Calculated properties

* TiCoSi (Pnma, no. 62): GGA-PBEsol average DOS within approximately ±0.4 eV of the Fermi level 0.785 states/eV per atom
* TiSi5N8 (F-43m, no. 216): PET-OMAD-S (machine-learned potential) (remark: without LO-TO splitting) highest-frequency Γ mode without LO–TO splitting 984 cm^-1
* CeHf3Si4 (Pm, no. 6): GGA-PBEsol calculated Eg 0.00 eV
* alpha-Ti (P6_3/mmc, no. 194): rev-vdW-DF2 elastic tensor component C13 82.84 GPa, elastic tensor component C33 193.1 GPa, elastic tensor component C44 37.37 GPa, Hill-averaged Poisson ratio 0.349, aggregate compressional wave velocity VP 6.053 km s⁻¹, transverse acoustic velocity vT in polycrystalline form 2.917 km s⁻¹ [measured: C13 69 GPa (α, hexagonal close-packed, single crystal, 298 K, adiabatic), C33 180.7 GPa (single crystal, 300 K), C44 46.7 GPa (hcp), Poisson's ratio 0.32 (polycrystal, 295 K), longitudinal speed of sound 6100 m/s (298 K), transverse speed of sound 3.125 km/s (polycrystal, 295 K)]